Calculated properties

Task: estimate the vdW-DF2 result for Cs2LiCrH6 (space group P-3m1) (ferromagnetic configuration).
Answer: largest single-site spin moment (m_max) 2.665 μ_B

Q: What does SCAN+rVV10 give for SrMnSb2 (space group P4/nmm) (+0.75% (001) biaxial strain)?
A: The largest single-site spin moment (m_max) is 4.092 μ_B, the E(ε) − E(0) is 1.118 meV per atom and the mean in-plane stress (negative in compression) is 0.748 GPa.
As measured, unstrained SrMnSb2 (orthorhombic Pnma) has an ordered moment of 4 μB (single crystal, for Mn, 80 K, single-crystal neutron diffraction).

Q: What does PBEsol+U give for layered lithium chromium oxide (space group R-3m) (↑↓↑↓ spin stacking of (0001) planes)?
A: The largest single-site spin moment (m_max) is 3.004 μ_B.
When LiCrO2 (R-3m) is measured, the ordered moment is 2.68 μB (for Cr, neutron diffraction).

Q: What does MS0 give for CsMnFeO6 (space group P312)?
A: The largest single-site spin moment (m_max) is 2.171 μ_B.

Task: estimate the r²SCAN result for Ca2RhZnO6 (space group C2/m).
Answer: largest single-site spin moment (m_max) 1.483 μ_B

Task: estimate the vdW-DF-cx result for Cs2MnF6 (cesium hexafluoromanganate(IV)) (space group P-3m1) (-1% (0001) biaxial strain).
Answer: largest single-site spin moment (m_max) 2.615 μ_B

Task: estimate the PBEsol+U result for La2NiPtO6 (space group C2/m) (spins parallel).
Answer: largest single-site spin moment (m_max) 1.697 μ_B

Q: What does SOGGA11 give for GdBiSO2 (space group Cm)?
A: The largest single-site spin moment (m_max) is 6.768 μ_B.

Task: estimate the HSEsol result for Pb3NiO4 (space group R-3c).
Answer: largest single-site spin moment (m_max) 1.495 μ_B

Task: estimate the PBEsol result for TiNb2Mn3 (space group P4/mmm).
Answer: largest single-site spin moment (m_max) 0.000 μ_B

Task: estimate the PBEsol result for PdFeCl4 (space group I-4) (magnetic configuration: parallel).
Answer: largest single-site spin moment (m_max) 3.442 μ_B

Q: What does r²SCAN give for CsCr5Se8 (space group C2/m) (at 1.5 GPa)?
A: The largest single-site spin moment (m_max) is 3.177 μ_B.

Task: estimate the HSE06+D3(BJ) result for VBr3 (vanadium(III) bromide) (space group C2/m) (↑↓↑↓ spin stacking of (100) planes).
Answer: largest single-site spin moment (m_max) 1.890 μ_B and energy relative to the ferromagnetically initialized configuration -7.98 meV per V atom

Task: estimate the PBEsol result for MnAl2Ge (space group Cmcm) (↑↓↑↓ spin stacking of (100) planes).
Answer: largest single-site spin moment (m_max) 0.964 μ_B and total energy relative to the ferromagnetically initialized calculation -14.22 meV per Mn atom

Task: estimate the PBEsol result for FeIr2Zn (space group R-3m) (tetrahedral spin order).
Answer: largest single-site spin moment (m_max) 2.410 μ_B

Q: What does r²SCAN+D4 give for an atomically thin sheet of CuCl2 (copper(II) chloride) (in-plane uniaxial ε = +2.4%, ⊥ shortest lattice translation)?
A: The largest single-site spin moment (m_max) is 0.550 μ_B.

Task: estimate the r²SCAN result for FeVAs2O8F2 (space group P-1).
Answer: largest single-site spin moment (m_max) 4.179 μ_B

Q: What does HSE06 give for MnRhAsO (space group Pmmn) (AFM ↑↓↑↓)?
A: The largest single-site spin moment (m_max) is 4.301 μ_B.

Q: What does HISS give for SrCr2O5 (space group P2_1/m) (at the lattice parameters of SrV2O5) (remark: doubtful)?
A: The largest single-site spin moment (m_max) is 1.663 μ_B.

Q: What does PBEsol+SOC give for Ba2UCoO6 (space group Fm-3m)?
A: The largest single-site spin moment (m_max) is 2.458 μ_B and the largest absolute orbital contribution to an atom's magnetic moment is 0.261 μ_B.

Q: What does MS0 give for NdOI (space group P4/nmm) (on the lattice of NdOAt)?
A: The largest single-site spin moment (m_max) is 2.571 μ_B.

Q: What does N12 give for AuFeClBr3 (space group P1)?
A: The largest single-site spin moment (m_max) is 3.486 μ_B.

Q: What does PBEsol give for AgNiI4 (space group C2)?
A: The largest single-site spin moment (m_max) is 1.113 μ_B.

Q: What does r²SCAN give for RbCuInF6 (space group P312)?
A: The largest single-site spin moment (m_max) is 0.781 μ_B.

Task: estimate the HSE03 result for La4CoPdN4 (space group Cmmm).
Answer: largest single-site spin moment (m_max) 1.827 μ_B

Task: estimate the PBEsol result for KLiMnO2 (space group C2/m) (↑↓↑↓ spin stacking of (010) planes).
Answer: largest single-site spin moment (m_max) 3.920 μ_B and total energy relative to the ferromagnetically initialized calculation -2.24 meV per Mn atom

Q: What does HSE06 give for InSnCrCl6 (space group P3)?
A: The largest single-site spin moment (m_max) is 2.880 μ_B.

Q: What does HSE06 give for Cu2MnAlO4 (space group P-3m1)?
A: The largest single-site spin moment (m_max) is 3.937 μ_B.

Task: estimate the HSE06 result for Fe4N3 (space group I4/mmm) (↑↓↑↓ spin stacking of (100) planes).
Answer: largest single-site spin moment (m_max) 3.138 μ_B

Task: estimate the r²SCAN result for BaVAs2O8 (space group C2/m) (at 15 GPa).
Answer: largest single-site spin moment (m_max) 0.977 μ_B

Task: estimate the rev-vdW-DF2 result for AuFeIBr3 (space group P1).
Answer: largest single-site spin moment (m_max) 3.505 μ_B

Q: What does r²SCAN give for IrMn (space group P4/mmm) (+2.4% shear strain between [110] and [001]) (remark: doubtful: the result may have an error that comes from the set-up or the analysis)?
A: The largest single-site spin moment (m_max) is 3.447 μ_B.